Calculated properties

Crystal; Symmetry; System; Method; Remark; Result; expt.
B19 TiPd; Pmma; -; HISS; -; "N(E) within ~0.2 eV of EF 0.756 states/eV per atom; mean magnitude of the group velocity on the Fermi surface 4.457 10⁵ m/s"; -
TaTiGe; Fmmm; -; PET-MAD-S 1.6 (machine-learned potential); -; formation energy -0.51 eV/atom; -
SrPtZn2; R3m; -; GGA-PBEsol; -; B0 63 GPa; -
Ti4Se7S; Cm; -; rVV10; -; formation energy -1.12 eV/atom; -
In5P2As3; Imm2; -; PET-OMat-S+D3(BJ) (machine-learned potential); -; "modulus of rigidity (Hill average) 27.79 GPa; VRH Young's modulus 71.77 GPa; polycrystalline Poisson's ratio ν (Hill average) 0.291; hardness (Vickers, empirical estimate) 4.196 GPa; longitudinal sound velocity vl (polycrystalline) 4.247 km s⁻¹; speed of sound (shear waves, polycrystal) 2.305 km s⁻¹"; -
InGa5P5Sb; P3m1; (0001)-plane biaxial strain: -1.2%; GFN1-xTB (tight binding); without LO-TO splitting; highest Γ-point phonon frequency 371 cm⁻¹; -
Ba2AlTaO6; Fm-3m; -; GGA-PBEsol; -; elastic-constant Debye temperature TD 525.5 K; -
SnPb5O8; P-1; -; rVV10; -; B0 30 GPa; -
barium metaphosphate (BaP2O6); P-31m; with the lattice vectors of RaP2O6; GGA-PBEsol; -; static relative permittivity 11.7; -
Ga2InB2P5; Cm; -; r²SCAN; -; formation energy -0.25 eV/atom; -
SrCaHf2N4; P4mm; (001)-plane biaxial strain: +0.8%; r²SCAN; without LO-TO splitting; highest Γ-point phonon frequency 760 cm⁻¹; -
Hf2PdPt5; I4/mmm; -; HSE; -; "frequency of the highest optical mode at Γ in the computed cell 204.2 cm⁻¹; formation energy referenced to the Pm-3m phases of HfPd3 and HfPt3 -14.33 meV per atom"; -
Cs2KIrH6; Fm-3m; -; HSE; -; "calculated direct band gap 4.026 eV; modulus of rigidity (Hill average) 12.12 GPa; VRH Young's modulus 31.01 GPa; elastic constant C11 34.83 GPa; elastic constant C12 17.69 GPa; elastic constant C44 15.29 GPa"; -
PbCd3Se4; Cm; -; PET-OMAD-S (machine-learned potential); -; V/N 28.4 Å³ per atom; -
Mg2Cu3In; Cmmm; -; HSE; -; V/N 16.0 Å³ per atom; -
WHfS2Se2; R3m; -; r2SCAN+rVV10; -; formation energy -1.06 eV/atom; -
Co2NbSi2; Fmmm; -; HSE; -; calculated Eg 0.00 eV; -
LiAgAsCl6; C2; -; SevenNet-l3i5 (machine-learned potential); -; V/N 29.4 Å³ per atom; -
GaAl2N3; I-4m2; (001)-plane biaxial strain: -3%; GGA-PBEsol; doubtful; hole effective mass mh* harmonically averaged over directions 0.580 mₑ; -
Mo2IrNi; Pmmm; -; MACE-MPA-0 (machine-learned potential); -; formation energy -0.15 eV/atom; -
PdSn4; Ccce; -; r²SCAN; -; "ρ 7.992 g/cm^3; ⟨dNN⟩ 2.803 Å; a-axis length 6.462 Å; b lattice parameter 11.60 Å; c-axis lattice parameter 6.443 Å; mean Pd-site bond distance (CN = 8) 2.805 Å"; a = 6.441 Å (298 K, Bond X-ray diffractometry, on the paper's own axes)
Na2Ga2TeSe3; C2; -; HSE; -; V/N 28.5 Å³ per atom; -
Ni2B; I4/mcm; +2.4% uniaxial strain along [001], other dimensions held; TPSS; -; N(E) within ~0.2 eV of EF 0.596 states/eV per atom; -
germanium(IV) oxide (GeO2); Pna2_1; -; GGA-PBEsol; doubtful; "direction-averaged lattice contribution to the thermal conductivity at room temperature 6.015 W/(m K); Tr(κL)/3 at room temperature with zero isotopic mass variance 6.061 W/(m K)"; GeO2 (P42/mnm): thermal conductivity = 52.9 W/(m K) (film, 1100 nm, along c, 300 K, time-domain thermoreflectance)
HgAlSF; P3m1; -; r2SCAN+D3(BJ); doubtful; electron band mass 0.42 mₑ; -
Cs2PbClBr5; I4mm; -; BLYP; doubtful: it includes the strain energy of another functional's geometry; formation energy -1.19 eV/atom; -
CdZn5Se6; P3m1; -; GGA-PBEsol; without LO-TO splitting; highest Γ-point phonon frequency 240 cm⁻¹; -
Ca2PF; Pmmn; (001)-plane biaxial strain: +2%; r²SCAN; -; "strain energy Es 5.661 meV per atom; mean biaxial stress (tension positive) 2.065 GPa"; -
Li2ZrCl6; R-3; -; DFT-LDA; -; hole effective mass mh* harmonically averaged over directions 1.078 mₑ; -
W4VN5; P-6m2; -; PBEsol+DMFT; -; "largest long-lived d-shell local moment in the paramagnetic state 0.105 Bohr magnetons; largest instantaneous d-shell magnetic moment 1.718 Bohr magnetons; quasiparticle mass renormalisation 1.063"; -
BaHgBiH; P4/nmm; -; GGA-PBEsol; -; B0 38 GPa; -
ditantalum silicide (Ta2Si); I4/mcm; (110)-plane biaxial strain: -2.4%; r²SCAN; -; "N(E) within ~0.2 eV of EF 0.478 states/eV per atom; strain energy Es 27.26 meV per atom; mean biaxial stress (tension positive) -11.86 GPa"; -